compound  symmetry  theory  result  experimental value
Nd$_{4}$PdO$_{7}$  P$\bar{1}$  DFT-r2SCAN  formation enthalpy -3.14 eV per atom  -
MnAgRbTe$_{2}$  Cmme  r²SCAN+rVV10  volume 32.0 Å³/atom  -
Y2InCl7  Pnma  r²SCAN + spin-orbit coupling  VB spin splitting 0.00 meV; valence-band spin-splitting coefficient α 0.00 eV Å; SOC-induced conduction-band spin splitting 0.00 meV; coefficient α of the linear-in-k spin splitting in the conduction band 0.00 eV Å  -
AuZnAg$_{2}$F$_{6}$  P$\bar{1}$  DFT-HSE06  calculated min. direct gap 2.41 eV; calculated fundamental gap including spin–orbit effects 2.16 eV  -
Sn$_{2}$InYBr$_{8}$  P2/m  r²SCAN + spin-orbit coupling  VB spin splitting 0.00 meV; valence-band spin-splitting coefficient α 0.00 eV Å; SOC-induced conduction-band spin splitting 0.00 meV; coefficient α of the linear-in-k spin splitting in the conduction band 0.00 eV Å  -
CaLaNi2In4  Amm2  DFT-r2SCAN  d$_{NN}$(Ni–In) 2.65 angstrom; d$_{NN}$(Ca–Ni) 2.92 angstrom; d$_{NN}$(La–Ni) 2.92 angstrom  -
FeEuOSe  P4/nmm  DFT-r2SCAN  density of states at the Fermi level 0.90 per eV per atom  -
Ni$_{3}$Mn$_{3}$As$_{2}$P  P$\bar{6}$2m  DFT-r2SCAN  C$_{11}$ 221 GPa; C$_{12}$ 84.4 GPa; C$_{13}$ 72.5 GPa; C$_{33}$ 195 GPa; C$_{44}$ 51.3 GPa  -
PtGeS  Pca2$_{1}$  DFT-r2SCAN  first-order pressure coefficient of the electronic gap 27.0 meV/GPa; calculated band-gap deformation potential dE_g/d ln V -3.98 eV; calculated dE_g^dir/d ln V -4.56 eV; inverse volume compressibility 147 GPa  -
Nb$_{3}$CP  Cmcm  DFT-r2SCAN  C$_{44}$ 98.3 GPa; C$_{55}$ 147 GPa; C$_{66}$ 147 GPa  -
Mo(PO4)2  P-3m1  r²SCAN+rVV10  hole effective mass in the ab plane 9.1 m₀; hole effective mass along c 8.1 m₀  -
Heusler InAu$_{2}$La  -  DFT-r2SCAN  modulus of rigidity (G) 11.0 GPa; Young's modulus 31.6 GPa; Poisson's ratio 0.44; mass per unit volume 11.5 g cm⁻³; inverse volume compressibility 83.3 GPa; universal anisotropic index 1.4  -
CuRh$_{3}$Sr$_{2}$Sb$_{4}$  P$\bar{4}$m2  DFT-r2SCAN  formation enthalpy -0.70 eV per atom  -
BaCaSn$_{2}$O$_{6}$  Pmc2$_{1}$  DFT-HSE06  calculated energy gap 3.33 eV  -
BaFeO3  P63/mmc  r²SCAN+U  volume 13.1 Å³/atom  BaFeO3 (R3m): volume 13.08 Å³/atom (293 K, diffraction)
InP  -  r²SCAN+rVV10  valence-band separation E$_{v1}$ − E$_{v2}$ 0.00 eV  -
Zn$_{2}$Ni$_{3}$Y  Cmmm  DFT-r2SCAN  C$_{11}$ 199 GPa; C$_{12}$ 94.5 GPa; C$_{13}$ 85.4 GPa; C$_{22}$ 197 GPa; C$_{23}$ 105 GPa; C$_{33}$ 242 GPa  -
PtPdSr$_{6}$Ba$_{2}$  Fm$\bar{3}$m  DFT-r2SCAN  total spin magnetization with SOC 0.66 μB per formula unit  -
Ga$_{4}$Ru$_{3}$Co  P4/mmm  DFT-r2SCAN  magnetic moment per atom 0.00 μB per atom  -
CaPd2Al10  Cmcm  DFT-r2SCAN  real permittivity ε′ at 633 nm -16; imaginary part of the dielectric function at 633 nm 33  -
Sn3(P2O7)2  P21/c  r²SCAN shifted to the HSE06 gap  zero-frequency electronic refractive index 1.73; clamped-ion dielectric permittivity ε(∞) 3.00; 589 nm refractive index 1.76; static electronic birefringence 0.012; double refraction for 589 nm light 0.012; V$_{d}$ 35  -
MoSnBiO$_{6}$  P4$_{2}$nm  r²SCAN+U  convex hull distance ΔE$_{hull}$ 120 meV atom⁻¹; mass per unit volume 7.26 g cm⁻³; formation energy with SOC -1.678 eV per atom  -
ZnSrGe$_{3}$  I4mm  DFT-r2SCAN  modulus of rigidity (G) 22.7 GPa; Young's modulus 60.6 GPa; Poisson's ratio 0.34; mass per unit volume 5.75 g cm⁻³; inverse volume compressibility 61.3 GPa; universal anisotropic index 2.8  -
BiSbBr$_{6}$  C2  r²SCAN + spin-orbit coupling  VB spin splitting 7 meV; valence-band spin-splitting coefficient α 0.09 eV Å; SOC-induced conduction-band spin splitting 21 meV; coefficient α of the linear-in-k spin splitting in the conduction band 0.18 eV Å  -